DFT results

According to PBEsol, rhombohedral TaNbCuAl₃ (#160) (+2% uniaxial strain along [1-100], other dimensions held) has a calculated bandgap of 0.00 eV. According to HSE12s, rock-salt SrO (#225) (+2.4% biaxial strain in the (110) plane) has a calculated bandgap of 4.92 eV. As measured, unstrained SrO (Fm-3m) has a band gap of 5.7 eV. According to LDA, trigonal CaAl₂SiSn (#156) (on the lattice of SrAl2SiSn) has a calculated bandgap of 0.00 eV. According to DD-RSH-CAM, monoclinic AuAlS₂ (#15) has a calculated bandgap of 2.02 eV. According to HISS, monoclinic Sb₆S₂Se₂Te₅ (#12) has a calculated bandgap of 0.69 eV. At the HSE06 level, orthorhombic PdSe₂F (#20) (+2% uniaxial strain along [100]) shows a calculated bandgap of 0.00 eV. At the SOGGA11-X level, orthorhombic GaAl₂BAs₄ (#25) (on the lattice of GaAl2BP4) shows a calculated bandgap of 3.08 eV. At the r2SCAN level, monoclinic ordered GeS₀.₅Se₁.₅ (#5) shows a calculated bandgap of 2.12 eV. According to HSE06+D3(BJ), tetragonal SiS₂ (#137) has a calculated bandgap of 2.61 eV. At the HSE06 level, Zr2Ir3Cd2 (R-3m) shows a calculated bandgap of 0.00 eV. At the LAK level, cubic VMo (#221) shows a calculated bandgap of 0.00 eV. At the r2SCAN+rVV10 level, HfSnO4 (Pmmm) shows a calculated bandgap of 2.72 eV.